First-principles data

rev-vdW-DF2 predicts that Cs2HgSn3Se8 [P212121] has a calculated electronic band gap of 0.83 eV. In the lab, it shows a band gap of 1.96 eV (orthorhombic).

rVV10 predicts that Cu2BaGeS4 [#152] has a calculated electronic band gap of 0.74 eV. Experimentally, it has a band gap of 2.47 eV (powder).

PBEsol predicts that Tl4Nb2S11 [P-1] has a calculated electronic band gap of 1.06 eV.

revTPSS predicts that low-temperature GeS2 [#43] (remark: it relaxed far from the starting structure) has a calculated electronic band gap of 2.62 eV. In experiments on GeS2 (phase not stated), the band gap is 3.4 eV.

LAK predicts that tetragonal MoSrO4 (on the r2SCAN structure) has a calculated electronic band gap of 4.23 eV.

HSE06+D3 gives A15 V3Ge [#223] a calculated electronic band gap of 0.00 eV. Experimentally, it has a band gap of 0 eV (A15, a metal, no gap).

rev-vdW-DF2 gives AlH3 [R-3c] a calculated electronic band gap of 2.42 eV. Experiment gives it an optical gap of 3.72 eV (powder, UV-vis diffuse reflectance absorption edge).

HSEsol gives full-Heusler TiRu2Ge a calculated electronic band gap of 0.59 eV.

r²SCANh predicts that tetragonal PtS has a calculated electronic band gap of 1.54 eV. When it is measured, the band gap is 0.64 eV (tetragonal, B17, polycrystal, thermal gap, p-type).

G0W0@HSE06 gives SbSeI [Pnma] (on the r2SCAN+rVV10 structure) a calculated electronic band gap of 2.29 eV. Experiment gives it a band gap of 1.7 eV.

r²SCAN0 gives hexagonal LaBr3 [P63/m] a calculated electronic band gap of 5.67 eV. As measured, LaBr3 (P63/m) has a band gap of 5.9 eV.

HSE06, corrected for spin-orbit coupling predicts that hexagonal perovskite MgBa3Sb2O9 has a calculated electronic band gap of 4.94 eV.

CAM-B3LYP gives CdTm2S4 thiospinel (on the r2SCAN structure) (remark: 4f levels left out) a calculated electronic band gap of 4.86 eV. Experiment gives it an optical gap of 2.4 eV (spinel, approximate, optical absorption).

LC-ωPBE gives yellow-phase SnCsI3 (on the r2SCAN+rVV10 structure) a calculated electronic band gap of 6.89 eV.

HSE06 predicts that K2S [#225] (on the r2SCAN+rVV10 structure) has a calculated electronic band gap of 3.36 eV.

rVV10 gives NaB15 [#74] a calculated electronic band gap of 0.00 eV.

PBE gives Ruddlesden-Popper Zr2Ba3S7 [#136] a calculated electronic band gap of 0.84 eV. As measured, it has a band gap of 1.28 eV (single crystal, 295 K, photoluminescence peak).

HISS predicts that CsPbI2Br [Pnma] (on the r2SCAN+rVV10 structure) has a calculated electronic band gap of 2.55 eV.

LAK gives Tl3AsSe3 [#160] (on the r2SCAN+rVV10 structure) a calculated electronic band gap of 1.00 eV. Measurements on it find a band gap of 1.3 eV.

LDA predicts that Cu3CdTi4O12 [Im-3] has a calculated electronic band gap of 0.19 eV.

r²SCANh predicts that Na2O2 [P-62m] has a calculated electronic band gap of 3.59 eV.

LAK gives huntite-type YAl3B4O12 a calculated electronic band gap of 6.15 eV. In the lab, it shows an optical gap of 7.29 eV (vacuum-ultraviolet transmission cutoff).

HSE06+D3 gives AgTlSe2 [#162] a calculated electronic band gap of 0.00 eV. In experiments on AgTlSe2 (phase not stated), the band gap is 0.72 eV.

r²SCAN+rVV10, corrected for spin-orbit coupling gives CdI2-type FeI2 a calculated electronic band gap of 0.00 eV.

mTASK predicts that chalcopyrite FeCuS2 (on the r2SCAN structure) has a calculated electronic band gap of 0.97 eV. In the lab, FeCuS2 (I-42d) shows a band gap of 0.53 eV (chalcopyrite).

r²SCAN0 gives tetragonal scheelite VBiO4 [#88] (on the r2SCAN structure) a calculated electronic band gap of 4.23 eV.

LC-ωPBE predicts that TlTaS3 [Pnma] (on the r2SCAN structure) has a calculated electronic band gap of 5.41 eV. In experiments on TlTaS3 (Pnma), the optical gap is 0.78 eV (at an unstated temperature).

LDA gives tetragonal AuCsI3 perovskite [#139] a calculated electronic band gap of 0.19 eV. Measurements on AuCsI3 (I4/mmm) find a band gap of 1.06 eV (powder, optical absorption edge).

revTPSS predicts that BiCsGeS4 [#14] has a calculated electronic band gap of 1.95 eV. Experimentally, BiCsGeS4 (monoclinic) has a band gap of 2.28 eV.

AM05 predicts that anglesite (PbSO4) has a calculated electronic band gap of 4.12 eV.

HSE06 with spin-orbit coupling gives V2ZnBa2O8 [#14] (on the r2SCAN structure) a calculated electronic band gap of 5.15 eV.

rev-vdW-DF2 predicts that Na2MnGe2Se6 [I4/mcm] has a calculated electronic band gap of 0.94 eV. Experimentally, it has an optical gap of 1.93 eV (an indirect gap, at an unstated temperature, by UV-vis-NIR spectroscopy).